formula & symmetry & case & theory & remark & result & experiment \\
\hline
Mg$_{6}$Ir$_{2}$Ag(11-20) & P-3m1, #164 & slab thickness = 4.5 Å & HISS & doubtful: it includes the strain energy of another functional's geometry & specific surface energy 0.9 J m-2 & - \\
Ba$_{2}$Pt$_{4}$NiGe$_{3}$ & P-4m2, #115 & neutral Ge vacancy (4-fold site), 30-atom host supercell, chemical potentials taken from the elemental phases & r²SCAN & - & energy of formation 1.5 eV & - \\
Ga$_{2}$Al$_{5}$As$_{2}$Sb$_{5}$ & R3m, #160 & neutral As-on-Ga antisite defect (next to 4 Sb), 42-atom host supercell, chemical potentials taken from the elemental phases & HSE & doubtful: it includes the strain energy of another functional's geometry & energy of formation 1.8 eV & - \\
HfNiAl$_{5}$ & P4/mmm, #123 & - & r²SCAN & - & a-axis lattice constant 4.096 Å; length of lattice vector c 6.624 Å; theoretical density 5.559 g/cc; average nearest-neighbor distance ⟨d$_{NN}$⟩ 2.556 Å; average distance from Hf to its 12 nearest neighbors 2.872 Å & - \\
ScRhGaAl$_{4}$ & P4/mmm, #123 & Zn-on-Al substitution, 1/16 substitution & HSE & - & substitutional energy 0.4 eV & - \\
CsBe$_{2}$I$_{5}$ & C2, #5 & neutral Be vacancy, 32-atom host supercell, chemical potentials taken from the elemental phases & r²SCAN & doubtful: it includes the strain energy of another functional's geometry & energy of formation 3.2 eV & - \\
Ge10Sn3SiC2 & Cm & - & PET-MAD-S 1.6 (machine-learned potential) & - & K$_{0}$ 75 GPa & - \\
Cs$_{2}$Ag$_{2}$TiS$_{4}$ & P4$_{2}$/mcm, #132 & - & DD-PBE0 & - & computed maximum gap around the Fermi energy 2.957 eV; computed energy gap between occupied and unoccupied states 2.957 eV & optical gap = 2.44 eV (at an unstated temperature, from optical measurements) \\
Ti$_{4}$CP$_{2}$N(11-20) & P-3m1, #164 & slab thickness = 4.7 Å & DFT-LDA & - & electron work function 4.1 eV & - \\
GaAl$_{5}$As$_{3}$Sb$_{3}$ & P3m1, #156 & P-on-As substitution (next to 1 Al and 3 Ga), 1/12 substitution & GGA-PBEsol & - & computed energy gap between occupied and unoccupied states 0.000 eV & - \\
Fe$_{2}$PtNi$_{5}$ & Cmmm, #65 & Ru-on-Fe substitution, 25% Ru-doped & GGA-PBEsol & - & a-axis lattice constant 7.193 Å; b lattice parameter 7.156 Å; length of lattice vector c 3.571 Å; ⟨d$_{NN}$⟩ (dopant site, 12-fold coordination) 2.545 Å; ΔV$_{atom}$/V$_{atom}$ 1.719 % & - \\
Ir$_{4}$PbGe$_{3}$ & Pm, #6 & - & GGA-PBEsol & - & electronic DOS in a window of about ±0.4 eV centered on the Fermi energy 0.465 states/eV per atom & - \\
KNa$_{2}$VO$_{4}$(1 0 0) & I-42m, #121 & slab thickness = 14.3 Å & GGA-PBEsol & - & specific surface energy 0.5 J m-2 & - \\
cotunnite hafnium oxide & Pnma, #62 & Co-on-Hf substitution, 25% Co-doped & optB88-vdW & - & total spin magnetic moment of the cell 1 μB; highest spin magnetic moment among all atomic sites 0.780 μB & - \\
La$_{3}$GeSe$_{2}$ & C2/m, #12 & Si-on-Ge substitution, 1/5 substitution & GGA-PBEsol & - & electronic DOS in a window of about ±0.4 eV centered on the Fermi energy 0.386 states/eV per atom & - \\
Au3Ga2Al & - & (001) film, about 10 Å thick ({001} on the underlying tetragonal axes), with Ag for the outermost Au & HSE & - & electronic DOS in a window of about ±0.2 eV centered on the Fermi energy 0.168 states/eV per atom & - \\
RuTlF$_{6}$(11-20) & R-3m, #166 & slab thickness = 11.5 Å & GGA-PBEsol & - & highest spin magnetic moment among all atomic sites 2.074 μB & - \\
AsP$_{3}$ & Cm, #8 & - & HSE06+D3(BJ) & doubtful & computed bandgap energy 0.4 eV & - \\
InAlSe$_{2}$ & Cc, #9 & neutral Al vacancy, 32-site supercell & GGA-PBEsol & - & average outward movement of the atoms coordinating the defect site -0.019 Å; largest displacement of a host atom 1.200 Å & - \\
Ti$_{2}$In(11-20) & P6$_{3}$/mmc, #194 & slab thickness = 9.4 Å & GGA-PBEsol & - & specific surface energy 1.7 J m-2 & - \\
NbRh$_{3}$(1 1 1) & Pm-3m, #221 & slab thickness = 4.4 Å & HSE12+SOC & doubtful: it includes the strain energy of another functional's geometry & specific surface energy 2.5 J m-2 & - \\
ZrAuIn(11-20) & P6$_{3}$mc, #186 & slab thickness = 11.4 Å & r²SCAN & - & computed bandgap energy 0.0 eV & - \\
CsKO & C2/m, #12 & neutral K vacancy, 36-site supercell & GGA-PBEsol & - & average outward movement of the atoms coordinating the defect site 0.399 Å; largest displacement of a host atom 0.440 Å & - \\
HfNb$_{2}$IrO$_{8}$(0 1 0) & Cmmm, #65 & slab thickness = 10.2 Å & vdW-DF2 & doubtful: it includes the strain energy of another functional's geometry & specific surface energy 0.8 J m-2 & - \\
Zr4Ru & I4/m & (101) surface, 12.1 Å film & r²SCAN & - & electronic DOS in a window of about ±0.2 eV centered on the Fermi energy 1.008 states/eV per atom & - \\
Mg$_{3}$ZnO$_{4}$(0 1 0) & Cm, #8 & slab thickness = 8.2 Å & HSE & - & computed lowest direct bandgap 4.143 eV & - \\
Rb$_{2}$MgMnF$_{6}$ & P4/mmm, #123 & Ag-on-Mg substitution, 1/4 substitution & rMS-RPBEl & not the ground state; doubtful: it includes the strain energy of another functional's geometry & substitutional energy 6.0 eV & - \\
CdSnZnO$_{3}$(0 1 0) & P2$_{1}$/m, #11 & slab thickness = 4.4 Å & r²SCAN & - & ionization energy 5.5 eV & - \\
Rh$_{3}$Ni & Fmmm, #69 & - & PET-OMat-S (machine-learned potential) & - & elastic stiffness c44 157.6 GPa; Poisson's ratio (Hill) 0.280; isotropic aggregate V$_{P}$ 5.883 km/s; transverse elastic wave velocity in the polycrystal 3.254 km/s; elastic Debye temperature θ$_{D}$ 455.3 K & - \\
NaLiMgZrSe$_{4}$ & P2/m, #10 & - & MACE-MPA-0 (machine-learned potential) & - & enthalpy of formation -1.3 eV per atom & - \\
reidite (zirconium silicate) & I4$_{1}$/a, #88 & Cd-on-Si substitution, 1/8 substitution & rSCAN & - & total spin magnetic moment of the cell 2 μB; highest spin magnetic moment among all atomic sites 0.221 μB & - \\
C15 PuRh$_{2}$ & - & - & GGA-PBEsol & - & a-axis lattice constant 7.411 Å & a = 7.488 Å (MgCu2 type) \\